Formula, Symmetry, experiment, Theory, Remark, Result
monoclinic molybdenum oxide dichloride (MoOCl2), C2/m, density = 3.9 g/cm³ (monoclinic), r2SCAN+rVV10, -, density 4.01 g/cm³; energy above competing phases -18 meV/atom; cohesive energy 4.44 eV/atom; states at Fermi level 0.28 per eV per atom
CuRhTeSe3, Pm, -, r²SCAN, -, formation energy -0.3 eV per atom
monoclinic yttrium oxytungstate (Y2WO6), P2_1, -, PBE, -, net magnetic moment 0.0 μB per atom
CsFe2O4, P6322, -, r²SCAN, -, density 4.03 g/cm³; energy above competing phases 41 meV/atom; cohesive energy 4.67 eV/atom
cubic manganese(IV) oxide (MnO2), Pa-3, "MnO2 (polianite, P42/mnm): density = 4.9 g/cm³", r2SCAN+U, -, density 5.61 g/cm³
trigonal copper scandium sulfide (CuScS2), P3m1, band gap = 1.8 eV (optical absorption), HSE06, -, calculated band gap 1.9 eV
tetragonal GdIr4Sn2 intermetallic, I4/mcm, -, PBE, -, density 14.06 g/cm³; energy above competing phases 192 meV/atom; cohesive energy 5.88 eV/atom; states at Fermi level 0.83 per eV per atom
cubic NaCd3 intermetallic, Fm-3m, -, r²SCAN, -, volume 22 Å³ per atom
tetragonal SmAu4Hg2 intermetallic, I4/mmm, -, r²SCAN, 4f moments left out, net magnetic moment 0.0 μB per atom
orthorhombic B2EuF2O3, Pnc2, -, "r2SCAN+U, with Eu²⁺ and U = 5 eV", -, position of the lowest empty 4f level by r2SCAN+U 13.5 eV; position of the highest filled 4f level by r2SCAN+U 2.6 eV
monoclinic barium silver iron oxide (BaAgFe4O8), C2/m, -, r2SCAN+U, -, volume 14 Å³ per atom
monoclinic Sb2Se2Te, Pm, -, HSE06, -, calculated band gap 0.8 eV